According to PBEsol+D3, CuInTe2 in I-42d has a volume of 28.6 Å³/atom. In the lab, it shows a volume of 29.33 Å³/atom (diffraction).

According to WC, VMo3 in Immm has a volume of 14.9 Å³/atom.

At the r2SCAN level, ZrSn3O8 in Cm shows a volume of 14.3 Å³/atom.

At the PBEsol level, RhPd in P3m1 shows a volume of 14.0 Å³/atom.

At the LDA level, CrAl4 in Im-3m shows a volume of 17.4 Å³/atom.

At the r2SCAN level, YWF6 in Fm-3m shows a volume of 18.7 Å³/atom.

At the HSE06 level, Pt6AlGe in I-42m shows a volume of 14.9 Å³/atom.

According to HSE06, GdAgTe2 in P-421m has a volume of 30.6 Å³/atom.

According to HISS, NaLi3Be2Te3S in Cm has a volume of 21.3 Å³/atom.

According to r2SCAN, GaTlF6 in R-3 has a volume of 13.3 Å³/atom.

At the TM level, GaAsO4 in F-43m shows a volume of 21.6 Å³/atom. In experiments on GaAsO4 (P3121), the volume is 13.61 Å³/atom (173 K, diffraction).

According to TPSS, CaPb2SnTe4 in P4/mmm (under biaxial strain of -1.2% in the (001) plane) has a volume of 33.3 Å³/atom.

According to PET-OMat-S (machine-learned potential), SiO2 in I41/amd has a volume of 8.8 Å³/atom. As measured, SiO2 (P3221) has a volume of 12.54 Å³/atom (diffraction).

According to LDA, CdCoS2 in P-4m2 (remark: not the ground state; doubtful: it relaxed to a cell whose proportions differ from the given one's by over 8%) has a volume of 18.8 Å³/atom.

At the r2SCAN level, CaRh2TlSi in I4mm (at 5 GPa) shows a volume of 18.5 Å³/atom.

At the optB86b-vdW level, WV2 in Fd-3m shows a volume of 14.0 Å³/atom.

According to PET-OMat-S (machine-learned potential), Ru2CoAl4 in R-3m (-2% uniaxial deformation along [11-20]) has a volume of 14.4 Å³/atom.

At the PBEsol level, ScNbV2P2 in I4mm shows a volume of 14.3 Å³/atom.

At the r2SCAN+SOC level, Na3Sr3AsSb2 in P-62m (under 3 GPa pressure) shows a volume of 28.2 Å³/atom.

According to MACE-MPA-0 (machine-learned potential), Ga6ScAlO12 in R-3 has a volume of 10.4 Å³/atom.

At the HISS level, Zn2Si in Fm-3m shows a volume of 16.9 Å³/atom.

At the HSE06 level, TiAgCu4 in F-43m shows a volume of 13.5 Å³/atom.

At the vdW-DF2 level, Mg2PbSiSb4 in I-4 (under biaxial strain of -1.6% in the (001) plane) shows a volume of 36.0 Å³/atom.

According to PBEsol, PbZn4Se3Te2 in R3m has a volume of 26.9 Å³/atom.

According to r2SCAN, Al2Ga4PAs5 in Pmm2 has a volume of 22.4 Å³/atom.

According to MS-PBEl, Ge3Si5 in R3m has a volume of 21.1 Å³/atom.

According to EAM (force field), Ti2CuAg3 in P-6m2 has a volume of 17.0 Å³/atom.

At the LDA level, Ga3BP4 in P-4m2 shows a volume of 17.7 Å³/atom.

At the PBEsol level, La2Rh2Ag in P2/m (under biaxial strain of +1.2% in the (001) plane) (remark: doubtful: it relaxed to a cell whose proportions differ from the given one's by over 8%) shows a volume of 23.1 Å³/atom.

At the mBEEF level, LaScInN3 in Imm2 shows a volume of 15.1 Å³/atom.

At the LDA level, PtAl4 in I4/mmm shows a volume of 15.1 Å³/atom.

According to r2SCAN, CdSe in Fm-3m (under biaxial strain of +1% in the (001) plane) has a volume of 23.3 Å³/atom. When unstrained CdSe (P63mc) is measured, the volume is 28.05 Å³/atom (diffraction).